Calculated properties

According to LDA, Sr₄Al₃GaSi₄H₄ (P3m1, no. 156) (remark: doubtful: it includes the strain energy of another functional's geometry) has an E_form of -0.58 eV/atom.
At the PBEsol level, SnGe₂N₄ (Imma, no. 74) (remark: doubtful) shows an E_form of 0.04 eV/atom.
At the rVV10 level, Mg₃Cd₃Zn₆Se₈S₄ (Cm, no. 8) (remark: doubtful: it includes the strain energy of another functional's geometry) shows an E_form of -0.84 eV/atom.
According to PBE, GaAl₄P₄As (Cm, no. 8) has an E_form of -0.56 eV/atom.
At the PBEsol level, Al₅GaSb₂As₄ (P3m1, no. 156) shows an E_form of -0.27 eV/atom.
At the r2SCAN level, InGaBAs₃ (P3m1, no. 156) (remark: doubtful: it includes the strain energy of another functional's geometry) shows an E_form of -0.03 eV/atom.
At the AM05 level, SnGeSeTe (R3m, no. 160) (remark: doubtful: it includes the strain energy of another functional's geometry) shows an E_form of -0.24 eV/atom.
According to PET-OMAD-S (machine-learned potential), Ba₂InBi (Amm2, no. 38) has an E_form of -0.69 eV/atom.
At the PET-OMat-S (machine-learned potential) level, Sn3PbSSe2Te (Pmmm) shows an E_form of -0.42 eV/atom.
According to PBEsol, CsRbK₂Nb₄O₁₂ (I4/mmm, no. 139) has an E_form of -2.51 eV/atom.
According to SevenNet-l3i5 (machine-learned potential), K₂AgInBr₆ (Fm3̄m, no. 225) has an E_form of -1.18 eV/atom.
According to PBE, HfZrO4 (P21) (remark: doubtful: it includes the strain energy of another functional's geometry) has an E_form of -3.45 eV/atom.
At the SevenNet-l3i5+D3(BJ) (machine-learned potential) level, KNa₃Se₂ (P4̄m2, no. 115) shows an E_form of -1.08 eV/atom.
According to PBE, InAl₂AsBi₂ (Cm, no. 8) has an E_form of -0.07 eV/atom.
According to PBE, Al2InGa5As8 (Cm) has an E_form of -0.36 eV/atom.
According to SevenNet-0+D3(BJ) (machine-learned potential), a 2D sheet of In₂TeSe (P3m1, no. 156) (1 monolayer) has an E_form of -0.29 eV/atom.
At the PBEsol level, CsHSeO4 (P21/c) shows an E_form of -1.20 eV/atom.
According to r2SCAN+rVV10, chalcopyrite MgSiP2 (I-42d) has an E_form of -0.52 eV/atom.
Measurements on SiO2 (P3121) find a formation enthalpy of -910.94 kJ/mol (alpha quartz). According to LDA, alpha-quartz silica (P3₁21, no. 152) (remark: doubtful: it includes the strain energy of another functional's geometry) has an E_form of -3.04 eV/atom.
According to PBEsol, NbWTi₂O₈ (Cm, no. 8) (remark: doubtful: the cell isn't fully relaxed) has an E_form of -2.66 eV/atom.
According to SevenNet-0 (machine-learned potential), Mn₃W (Fm3̄m, no. 225) has an E_form of -0.05 eV/atom.
According to PBEsol, In3GaPAs3 (Pm) has an E_form of -0.22 eV/atom.
According to PBEsol, Cs₂SiCl₂F₄ (I4/mmm, no. 139) has an E_form of -2.66 eV/atom.
According to r2SCAN+D3(BJ), BST50 (Cm, no. 8) has an E_form of -3.48 eV/atom.
As measured, HfO2 (phase not stated) has a formation enthalpy of -1094 kJ/mol. According to PBE, rutile HfO2 (P42/mnm) has an E_form of -3.52 eV/atom.
At the r2SCAN level, TiNiAl₂ (I4/mmm, no. 139) (remark: doubtful: it includes the strain energy of another functional's geometry) shows an E_form of -0.36 eV/atom.
In experiments on ScAg (Pm-3m), the formation enthalpy is -52.5 kJ/mol. At the PW91 level, B2 ScAg (Pm3̄m, no. 221) shows an E_form of -0.31 eV/atom.
According to PBE+D3(BJ), a 2D sheet of antimony telluride (R3̄m, no. 166) (1 monolayer) has an E_form of -0.03 eV/atom.
As measured, CaF2 (fluorite, Fm-3m) has a formation enthalpy of -1219.6 kJ/mol (298 K). At the PBE level, calcium fluoride (Pmc2₁, no. 26) shows an E_form of -3.75 eV/atom.
At the LDA level, Fe₆Co₂PtNi₃ (Amm2, no. 38) (remark: doubtful: it includes the strain energy of another functional's geometry) shows an E_form of -0.01 eV/atom.
At the PBE+D2 level, GeSb₂Se₂Te₂ (R3m, no. 160) (remark: doubtful: it includes the strain energy of another functional's geometry) shows an E_form of -0.14 eV/atom.
At the SevenNet-l3i5 (machine-learned potential) level, Al₂InGaO₆ (R3, no. 146) shows an E_form of -2.31 eV/atom.